Computed values

| crystal | symmetry | system | theory | remark | highest-frequency Γ mode without LO–TO splitting [cm⁻¹] | measured |
|---|---|---|---|---|---|---|
| ThAu₂Al₂ | P4/nmm | -1.5% equibiaxial strain in (110) | PBEsol | without LO-TO splitting | 360 | - |
| WC-type ZrS | P6̄m2 | - | PBEsol | without LO-TO splitting | 330 | - |
| CdZnO₂ | R3m | - | MACE-MPA-0 (machine-learned potential) | without LO-TO splitting | 517 | - |
| CoTi | Pm-3m | - | r²SCAN | without LO-TO splitting | 243 | - |
| Ge₅Si | Imm2 | +0.5% equibiaxial strain in (001) | SevenNet-0 (machine-learned potential) | without LO-TO splitting | 305 | - |
| ZnO | - | - | MACE-MPA-0+D3(BJ) (machine-learned potential) | without LO-TO splitting | 521 | highest zone-centre phonon 551.7 cm⁻¹ (single crystal, 10 K, inelastic neutron scattering) |
| C | - | ultrathin sheet, uniaxial ΔL/L0 = -2% along the in-plane direction orthogonal to a shortest lattice vector | PET-OMAD-S (machine-learned potential) | without LO-TO splitting | 1638 | - |
| Ba₂Hf₂P₃I₃ | P6̄m2 | - | PET-MAD-S 1.6 (machine-learned potential) | without LO-TO splitting | 353 | - |